- C2H5O3Re (space group P21/c): SCAN theoretical smallest direct gap 4.134 eV
- C$_{3}$H$_{20}$N$_{4}$O$_{10}$ (space group Fmm2): PBEsol+D3 theoretical smallest direct gap 5.129 eV
- In$_{4}$SiS$_{4}$ (space group Cc), uniaxial strain ε = +2% along [010]: GW (G0W0@PBEsol) theoretical smallest direct gap 1.021 eV
- indium(II) sulfide (InS) (space group Pnnm): HSE06 hybrid DFT theoretical smallest direct gap 2.548 eV [measured: smallest direct gap 2.58 eV (orthorhombic, single crystal, 10 K, optical absorption)]
- BaMgAg$_{2}$V$_{2}$O$_{8}$ (space group P-3): PBE0 theoretical smallest direct gap 5.403 eV
- NaGaAsH (space group P6$_{3}$mc), with the lattice vectors of NaGaPH: HSE06 hybrid DFT theoretical smallest direct gap 2.770 eV, median energy of the optical transitions 5.331 eV
- carbonyl sulphide (COS) (space group R3m): QSGW theoretical smallest direct gap 9.596 eV
- LiTiIrSi (space group F-43m): r2SCANh theoretical smallest direct gap 2.527 eV
- LiBrI6 (space group R-3m): HSE06 hybrid DFT theoretical smallest direct gap 1.886 eV
- As$_{3}$N$_{5}$ (space group C2/c): revPBE0 theoretical smallest direct gap 4.199 eV
- reidite (zirconium(IV) silicate) (space group I4$_{1}$/a): CAM-B3LYP theoretical smallest direct gap 9.523 eV
- C$_{4}$H$_{5}$N$_{3}$O$_{2}$ (space group P1), 4 GPa: MN12-SX theoretical smallest direct gap 3.114 eV, hole mass (harmonic mean over directions) 1.494 m_e
- hexagonal diamond Si (space group P63/mmc), +2.25% shear strain between [11-20] and [0001]: sX-LDA theoretical smallest direct gap 1.250 eV, hole mass (harmonic mean over directions) 0.259 m_e [measured: unstrained Si (phase not stated): smallest direct gap 3.4 eV (4.2 K, at Γ point), hole mass 0.16 m_e (lowest hole mass)]
- Sr4Ga6O12S (space group I-43m), on the lattice of Sr4Al6O12S: HSE06 hybrid DFT theoretical smallest direct gap 4.202 eV
- Cd4ZnSeTe4 (space group R3m): HSE06 hybrid DFT theoretical smallest direct gap 1.304 eV
- arsenic monoselenide (AsSe) (space group P2$_{1}$/c), 2 GPa: ωB97X theoretical smallest direct gap 6.339 eV
- Ge$_{3}$SeTe$_{2}$ (space group Pmmn), biaxially strained by +1% in the (100) plane: HSE06 hybrid DFT theoretical smallest direct gap 0.813 eV, energy relative to the unstrained cell 0.743 meV/atom, mean in-plane stress, positive in tension 0.603 GPa
- C$_{7}$H$_{5}$P (space group Pc), uniaxial strain ε = +0.5% along [010]: r2SCAN0 (remark: doubtful: the cell may not be fully relaxed) theoretical smallest direct gap 5.043 eV
- C6H2F4 (space group P21/c), at 4 GPa: r2SCAN+rVV10 theoretical smallest direct gap 4.367 eV
- Cu$_{2}$GaAlS$_{2}$Se$_{2}$ (space group C2): HSE06 hybrid DFT theoretical smallest direct gap 2.198 eV
- lead metastannate (PbSnO$_{3}$) (space group I4/mcm): DD-PBE0 theoretical smallest direct gap 3.528 eV [measured: PbSnO3 (Fd-3m): band gap 2.8 eV (powder, UV-vis diffuse reflectance)]
- In$_{2}$AlP$_{2}$As (space group P3m1): DFT-LDA theoretical smallest direct gap 0.560 eV
- xenon (Xe) (space group Im-3m), 4 GPa: r2SCAN+D3(BJ) theoretical smallest direct gap 7.314 eV [measured: Xe (fcc, Fm-3m) at ambient pressure: band gap 9.3 eV]
- GeSeO (space group P3$_{1}$): HSE06 hybrid DFT theoretical smallest direct gap 2.985 eV, hole mass (harmonic mean over directions) 0.971 m_e
- GaAl$_{3}$SbAs$_{3}$ (space group P3m1): DFT-LDA (remark: doubtful: the gap is so narrow that the bands may be crossed or inverted) theoretical smallest direct gap 0.025 eV
- lead zirconate titanate 50/50 (Pb$_{2}$ZrTiO$_{6}$) (space group P4mm): HSEsol theoretical smallest direct gap 3.326 eV
- magnesium dibromide (MgBr$_{2}$) (space group Fm-3m): DD-r2SCANH theoretical smallest direct gap 4.592 eV [measured: MgBr2 (P-3m1): band gap 8.2 eV]
- C$_{28}$H$_{16}$N$_{2}$ (space group C2/c): HSE06+D3 theoretical smallest direct gap 2.249 eV
- Mg$_{2}$HgCdTe$_{4}$ (space group P3m1), with the lattice vectors of Mg$_{2}$HgZnTe$_{4}$: M08-SO theoretical smallest direct gap 2.940 eV, median energy of the optical transitions 7.026 eV
- diarsenic triselenide (As$_{2}$Se$_{3}$) (space group C2/m), 1.5 GPa: B3LYP theoretical smallest direct gap 1.462 eV [measured: As2Se3 (phase not stated) at ambient pressure: smallest direct gap 2.2 eV (single crystal, optical absorption and photoconduction)]
- LaAlF$_{6}$ (space group Fm-3m), +2% strain along [110], no Poisson relaxation: DD-RSH-CAM theoretical smallest direct gap 13.98 eV
- CsLaSTe (space group R3m), -3.6% biaxial strain in the (0001) plane, other dimensions held: HSE06 hybrid DFT theoretical smallest direct gap 2.521 eV, energy relative to the unstrained cell 25.63 meV/atom, mean in-plane stress, positive in tension -3.210 GPa